Sn3GeO8 in Cmmm by HSE06 -> computed direct gap Eg,dir 2.868 eV
ordered Ga0.25Al0.75P0.75Sb0.25 in Pmm2 by r2SCAN (remark: doubtful) -> harmonic mean of the directional hole effective masses 0.369 m_e
CsNa2RhCl6 in R-3 by revTPSS (remark: doubtful: it includes the strain energy of another functional's geometry) -> ΔHf -1.4 eV atom⁻¹
Pd2NiAl3 in P4/mmm by PET-OMat-S (machine-learned potential) -> volume 14 Å³ per atom
Cu2SiO4 in I-42d, +0.8% biaxial strain in the (001) plane by r2SCAN -> unit-cell edge length a 7.095 angstrom, density 4.622 g/cm3, average distance from each atom to its closest neighbor 1.719 angstrom, shortest Si–neighbor distance in the first coordination shell 1.631 angstrom, maximum distance from Si to its first-shell neighbors 1.631 angstrom, perpendicular strain ε⊥ along the (001) normal -1.564 %
NaNCO in R3m, external pressure of 7.5 GPa by PBEsol -> harmonic mean of the directional hole effective masses 1.908 m_e
WSeTe in P-3m1 by LDA -> electronic density of states near the Fermi level (within about 0.2 eV) 0.428 states/eV per atom
diiron silicide (Fe2Si) in P-3m1 by HSE12s (remark: doubtful) -> volume 13 Å³ per atom
SrIr2O6 in P-31m by r2SCAN (remark: doubtful) -> lowest zone-centre optic mode frequency (negative when imaginary) 52.96 cm^-1
Ag3Pt4Zn in I4/mmm by r²SCAN+D3(BJ)-ATM -> volume 16 Å³ per atom
IrNiCu2Al4 in Pmmm by PBEsol -> Debye temperature from elastic constants 400.9 K
Zn3STe2 in P-3m1 by HSE06 -> computed energy gap 0.0 eV
Sr2LaTaO6 in C2/m by PBEsol -> bulk elastic modulus 134 GPa
strontium hexafluorogermanate (SrGeF6) in R-3 by PBEsol -> bulk elastic modulus 5 GPa
Cs2CaS2 in Ibam by HSE06 -> computed direct gap Eg,dir 3.862 eV
MgSnTeO6 in P312 by SCAN+rVV10 -> electron effective mass m* 0.33 m_e
SiO2 in P21/c, -0.75% biaxial strain in the (100) plane by PBEsol -> strain energy -1.400 meV per atom, average in-plane normal stress (+ tensile, − compressive) -0.352 GPa
dipotassium diselenide (KSe) in P6_3/mmc by optPBE-vdW -> computed energy gap 0.9 eV
Zr2CO in R-3m, external pressure of 6 GPa by r2SCAN -> ab-plane ρ × λ 9.138 10⁻¹⁶ Ω m², bulk resistivity × MFP, c direction 27.50 10⁻¹⁶ Ω m²
ordered In0.6Al0.4P0.4As0.6 in R3m, (0001)-plane biaxial strain: +1% by PBEsol -> strain energy 2.096 meV per atom, average in-plane normal stress (+ tensile, − compressive) 1.333 GPa
ordered InP0.25As0.5Sb0.25 in P-4m2 by PBEsol -> volume 29 Å³ per atom
Ni5AuAg2 in Fmm2 by PBEsol -> ΔHf 0.2 eV atom⁻¹
AgHBrI in Pm by r2SCAN -> volume 29 Å³ per atom
alpha-hafnium nitride bromide by vdW-DF2 -> volume 23 Å³ per atom [observed: volume 21.12 Å³/atom (diffraction)]
ScPt2In in Fm-3m by r2SCAN -> volume 18 Å³ per atom
YRhAgZn in F-43m by r²SCAN+D3(BJ) -> electronic density of states near the Fermi level (within about 0.2 eV) 0.551 states/eV per atom, average electron speed at the Fermi level 5.722 10⁵ m/s
ordered Mg0.25Cd0.5Zn0.25O in R3m, under +1.8% shear between [0001] and [11-20] by PBEsol -> lowest zone-centre optic mode frequency (negative when imaginary) 28.83 cm^-1
TaNi2Al in Fm-3m, +1% biaxial strain in the (001) plane, other dimensions held by WC -> electronic density of states near the Fermi level (within about 0.2 eV) 0.598 states/eV per atom, average electron speed at the Fermi level 3.582 10⁵ m/s
TaTiFe4 in F-43m, at the lattice parameters of HfTiFe4 by PBEsol (remark: without LO-TO splitting) -> highest phonon wavenumber at q = 0 (without LO–TO splitting) 383 cm^-1
Al3GaSiO8 in Cm by r²SCAN+D3(BJ)-ATM (remark: doubtful: it includes the strain energy of another functional's geometry) -> ΔHf -3.0 eV atom⁻¹
Hg2Tl4Cl3F in C222 by r2SCAN -> ΔHf -1.0 eV atom⁻¹
SrYAl4 in F-43m, (110)-plane biaxial strain: -1% by r2SCAN (remark: without LO-TO splitting) -> highest phonon wavenumber at q = 0 (without LO–TO splitting) 356 cm^-1